1. Al$_5$N$_6$Sc (space group P3m1): DFT-LDA volume 10.8 Å³ per atom
2. C$_6$Si$_5$Sn (space group R3), under biaxial strain of +0.8% in the (0001) plane: GFN1-xTB (tight binding) volume 11.7 Å³ per atom
3. GdTi2F11 (space group Ibam): PBE+U volume 13.7 Å³ per atom
4. AlNbO$_4$ (space group Pnc2): GGA-PBE volume 10.4 Å³ per atom
5. H3TeCCl3 (space group P21/c), +2% uniaxial strain along [010]: r2SCAN+D3(BJ) volume 18.6 Å³ per atom [experiment: unstrained H3TeCCl3 (P21/c): volume = 18.84 Å³/atom (diffraction)]
6. C$_5$Ge$_3$Si$_5$Sn$_3$ (space group P3m1), [1$\bar{1}$00] axis strained uniaxially by +1%: rev-vdW-DF2 volume 16.5 Å³ per atom
7. SiC7 (space group P-43m), +1% biaxial strain in the (001) plane: PET-MAD-S 1.6 (machine-learned potential) volume 7.0 Å³ per atom
8. ordered In$_{0.75}$Ga$_{0.25}$P (space group R3m): r²SCAN volume 24.4 Å³ per atom
9. alpha-BiB3O6 (space group C2), -2.4% uniaxial strain along [001]: GGA-PBEsol volume 11.3 Å³ per atom [experiment: unstrained BiB3O6 (C2): volume = 11.13 Å³/atom (diffraction)]
10. ScAlO3 (space group R32): PET-OMAD-S (machine-learned potential) volume 10.0 Å³ per atom [experiment: ScAlO3 (Pnma): volume = 9.30 Å³/atom (diffraction)]
11. SnGeS2 (space group Pmn21), at 8 GPa: DFT-LDA volume 18.6 Å³ per atom
12. Hf$_3$N$_4$ (space group I$\bar{4}$3d): MACE-MPA-0 (machine-learned potential) volume 15.5 Å³ per atom
13. Ba$_3$Hf$_2$O$_9$Ti (space group P$\bar{3}$m1): MACE-MPA-0 (machine-learned potential) volume 14.3 Å³ per atom
14. GaLi$_2$Pb (space group P4/mmm): PBE+D3 volume 18.5 Å³ per atom
15. ScTiN2 (space group P4/mmm), at 5 GPa: DFT-LDA volume 9.7 Å³ per atom
16. Nb3AsP2 (space group Cm), +2% biaxial strain in the (010) plane: PET-MAD-S 1.6 (machine-learned potential) volume 16.9 Å³ per atom
17. NiTeSe (space group P3m1): PBE+D3(BJ) volume 19.3 Å³ per atom
18. NiO$_3$Ti (space group R3c), under biaxial strain of -2% in the (0001) plane: GGA-PBE volume 10.0 Å³ per atom [experiment: unstrained NiO3Ti (R-3): volume = 10.08 Å³/atom (diffraction)]
19. ordered Ge$_{0.75}$Sn$_{0.25}$Se$_{0.875}$Te$_{0.125}$ (space group Pm): DFT-LDA volume 23.2 Å³ per atom
20. fluorite-type NiSi$_2$, under 4 GPa pressure: GFN1-xTB (tight binding) volume 14.4 Å³ per atom [experiment: NiSi2 (Fm-3m) at ambient pressure: volume = 13.17 Å³/atom (diffraction)]
21. PbSnO2 (space group P4mm): r2SCAN+D3(BJ) volume 18.2 Å³ per atom
22. orthorhombic La$_2$O$_7$Ti$_2$ (space group Cmc2$_1$): SevenNet-l3i5+D3(BJ) (machine-learned potential) volume 12.7 Å³ per atom [experiment: La2O7Ti2 (P21): volume = 12.65 Å³/atom (diffraction)]
23. As$_3$ClI$_2$Sn$_6$ (space group C2/m), under 1.5 GPa pressure: GGA-PBE volume 29.4 Å³ per atom
24. Mo$_3$N$_2$Ti (space group Imm2), under biaxial strain of -1% in the (001) plane: PET-MAD-S 1.6 (machine-learned potential) volume 11.8 Å³ per atom
25. Ta (space group Im$\bar{3}$m): DFT-LDA volume 17.1 Å³ per atom [experiment: volume = 18.01 Å³/atom (diffraction)]
26. InSc2GaN4 (space group I-4m2): MACE-MPA-0 (machine-learned potential) volume 11.5 Å³ per atom
27. Ti (space group Im$\bar{3}$m): r²SCAN volume 17.9 Å³ per atom [experiment: volume = 17.68 Å³/atom (298 K, diffraction)]
28. HfMoN$_2$ (space group P3m1): PET-OMat-S (machine-learned potential) volume 11.1 Å³ per atom
29. GePb$_3$Sn$_2$ (space group P3m1): GGA-PBE volume 37.6 Å³ per atom
30. GePdPtSi (space group Pm), [001] axis strained uniaxially by -1.2%: r²SCAN volume 15.6 Å³ per atom
31. ilmenite-type MnO$_3$Sn: GGA-PBEsol volume 11.9 Å³ per atom [experiment: volume = 12.02 Å³/atom (diffraction)]
32. Ag$_2$CoCu (space group Pmm2), under 6 GPa pressure: GGA-PBEsol volume 13.4 Å³ per atom